First-principles data

1. Ba2AgCu (R3m), (11-20) plane strained biaxially by -1%: MACE-MPA-0 (machine-learned potential) strain energy 0.648 meV atom⁻¹, average in-plane stress (σ_xx + σ_yy)/2 (tensile > 0) -0.266 GPa
2. SrCa3Pt6Cu2 (R3m): GGA-PBEsol E_f -0.77 eV per atom
3. Mg5ZnO6 (P-4m2), at 3 GPa: r2SCAN meta-GGA a 5.524 Å, length of lattice vector c 5.515 Å, crystallographic density D_x 2.791 g/cc, average nearest-neighbor distance ⟨d_NN⟩ 1.948 Å, shortest center-to-vertex distance in the Zn coordination polyhedron 1.971 Å, longest Zn–neighbour distance in the first coordination sphere 1.971 Å
4. In5NP3As (Imm2): DFT-LDA V/N 23.1 Å3/atom
5. YAgS2 (Pmm2): optB88-vdW V/N 21.0 Å3/atom
6. TaNbSi2C4 (P3m1), -1.5% biaxial strain in the (10-10) plane: PET-OMat-S (machine-learned potential) strain energy 6.763 meV atom⁻¹, average in-plane stress (σ_xx + σ_yy)/2 (tensile > 0) -5.968 GPa
7. KCoO2 (P4/nmm), (001) plane strained biaxially by -1%: r2SCAN meta-GGA (remark: not the ground state) V/N 14.2 Å3/atom [lab value: unstrained KCoO2 (P4/nmm): volume 14.36 Å³/atom (diffraction)]
8. Hg6S3Se2Te (P3m1): r2SCAN meta-GGA lowest Γ-point phonon frequency excluding acoustic modes (imaginary reported as negative) 12.81 cm-1